{"formula": "Ca4AuGa", "sg": "P4/mmm, no. 123", "xc": "r2SCAN+SOC", "E_form [eV per atom]": -0.5}
{"formula": "KTaO3", "sg": "Cmmm", "xc": "DFT-PBEsol", "E_form [eV per atom]": -2.7, "experiment": "KTaO3 (perovskite, Pm-3m): formation enthalpy -1408 kJ/mol (powder, calorimetry)"}
{"formula": "SbAlPAs", "sg": "R3m", "xc": "DFT (r2SCAN)", "E_form [eV per atom]": -0.1}
{"formula": "ZnAl2O4", "sg": "Cmcm, no. 63", "xc": "r2SCAN+D3(BJ)-ATM", "E_form [eV per atom]": -2.8, "experiment": "ZnAl2O4 (gahnite, Fd-3m): formation enthalpy -3.058 eV/atom (298 K)"}
{"formula": "YAgTeSe", "sg": "Cmm2, no. 35", "xc": "r2SCAN+SOC", "E_form [eV per atom]": -1.3}
{"formula": "OsPdSb", "sg": "F-43m", "xc": "DFT (r2SCAN)", "E_form [eV per atom]": 0.3}
{"formula": "MgHg4STe4", "sg": "Imm2", "xc": "WC", "remark": "doubtful: it includes the strain energy of another functional's geometry", "E_form [eV per atom]": -0.3}
{"formula": "AlW2Mo5", "sg": "I4/mmm, no. 139", "xc": "hybrid DFT (HSE06)", "E_form [eV per atom]": 0.0}
{"formula": "Au2HgSiSe4", "sg": "I-42m, no. 121", "xc": "PET-OMat-S (machine-learned potential)", "E_form [eV per atom]": -0.1}
{"formula": "Sr3AgPd2Zn3Ga3", "sg": "Cm", "xc": "PET-MAD-S 1.6 (machine-learned potential)", "E_form [eV per atom]": -0.5}
{"formula": "In3GaSbAs3", "sg": "Amm2, no. 38", "xc": "AM05", "remark": "doubtful: it includes the strain energy of another functional's geometry", "E_form [eV per atom]": -0.2}
{"formula": "LiCaN", "sg": "P42/mmc, no. 131", "xc": "hybrid DFT (HSE06)", "remark": "doubtful: it includes the strain energy of another functional's geometry", "E_form [eV per atom]": -0.6, "experiment": "LiCaN (Pnma): formation enthalpy -217 kJ/mol, or -0.749 eV/atom (powder, high-temperature oxide melt drop solution calorimetry)"}